Q: What does HSE12s give for the (100) orthorhombic Sc<sub>2</sub>S<sub>2</sub>Se surface in #71 (11.1 Å film) (remark: doubtful: it includes the strain energy of another functional's geometry)?
A: The surface energy is 1.05 J/m2.

Task: estimate the N12 result for a Zn substitutional on Pd (site 4 of 5) in tetragonal MnPd<sub>14</sub>Cu in #123 (1 in 28) (remark: doubtful).
Answer: net μ<sub>spin</sub> per cell 10.6 Bohr magnetons

Q: What does r2SCAN give for tetragonal zircon BiVO<sub>4</sub> in #141?
A: The V/N is 14.4 Å^3/atom.
In the lab, BiVO4 (I41/amd) shows a volume of 14.63 Å³/atom (diffraction).

Q: What does LDA+U give for the (100) surface of CaZrV2O8 in I-4m2 (10.5 Å film)?
A: The EA is 4.78 eV.

Task: estimate the PBEsol result for a neutral In-on-Sb antisite defect in orthorhombic In<sub>4</sub>P<sub>3</sub>Sb in #25 (32-atom cell, from the pure elements).
Answer: formation energy E<sub>f</sub> 1.32 eV

Task: estimate the r2SCAN result for Ti substituting for Cd in CdSiP2 in I-42d (1 in 10).
Answer: substitution energy -0.18 eV

Q: What does HSE12s give for the neutral Al vacancy (next to 4 P) in rhombohedral Al<sub>3</sub>B<sub>2</sub>P<sub>3</sub>As<sub>2</sub> in #160 (70-atom cell) (remark: doubtful)?
A: The computed largest E<sub>g</sub> near the Fermi energy is 0.904 eV, the net μ<sub>spin</sub> per cell is 1 Bohr magnetons and the largest atomic spin magnetic moment is 0.221 Bohr magnetons.

Q: What does r²SCAN+D3(BJ) give for a Cl substitutional on S (site 1 of 2) in a sheet of TiS<sub>2</sub>I<sub>2</sub> (1 in 12) (remark: doubtful)?
A: The EA is 5.22 eV.

Q: What does r2SCAN give for S substituting for Se in MgCu2SnSe4 in P-42m (1 in 16)?
A: The unit cell dimension a is 5.777 angstrom, the c-axis length is 5.696 angstrom, the average nearest-neighbor distance at the 4-coordinate dopant site is 2.377 angstrom and the per-atom volume change ΔV/V<sub>0</sub> is -0.944 %.

Q: What does SevenNet-l3i5 (machine-learned potential) give for SnGeSc₄Te₈ in C222?
A: The maximum phonon frequency at Γ (simulation cell) is 202.6 cm-1 and the enthalpy of mixing ΔH<sub>mix</sub> from the I-4m2 end members GeSc<sub>2</sub>Te<sub>4</sub> and SnSc<sub>2</sub>Te<sub>4</sub> is 0.165 meV per atom.

Task: estimate the PBEsol result for the (110) FeB-type TiSi surface (6.3 Å film).
Answer: computed band gap 0.00 eV
Experiment gives bulk TiSi (Pnma) a band gap of 0 eV (metallic, no gap).

Task: estimate the LDA+SOC result for a Se substitutional on S in tetragonal GeS<sub>2</sub> in #137 (1 in 16).
Answer: computed largest E<sub>g</sub> near the Fermi energy 0.675 eV and computed energy separation between the highest filled and lowest empty states 0.675 eV
In experiments on undoped GeS2 (phase not stated), the band gap is 3.4 eV.

Q: What does PBEsol give for As substituting for Se (site 3 of 4) in In2Cu2Hf3Se8 in P-1 (1 in 16)?
A: The unit cell dimension a is 3.741 angstrom, the b-axis lattice constant is 7.280 angstrom, the c-axis length is 13.10 angstrom, the average nearest-neighbor distance at the 3-coordinate dopant site is 2.587 angstrom and the per-atom volume change ΔV/V<sub>0</sub> is -0.843 %.

Task: estimate the TM result for the (100) surface of Pb2CdSeTe2 in C2/m (13.0 Å film).
Answer: computed lowest direct band-gap energy E<sub>dir</sub> 1.136 eV

Task: estimate the PBEsol result for the neutral Zn vacancy (site 1 of 2) in monoclinic Cd<sub>2</sub>HgZn<sub>2</sub>Te<sub>5</sub> in #8 (30-atom cell, from the pure elements) (remark: doubtful: it relaxed to a cell whose proportions differ from the given one's by over 8%).
Answer: formation energy E<sub>f</sub> 1.98 eV

Task: estimate the r2SCAN result for the neutral Ni vacancy in tetragonal Rh<sub>5</sub>Ni<sub>2</sub> in #139 (35-atom cell).
Answer: mean outward relaxation of the nearest neighbours around the defect -0.024 angstrom and maximum host-atom displacement 0.073 angstrom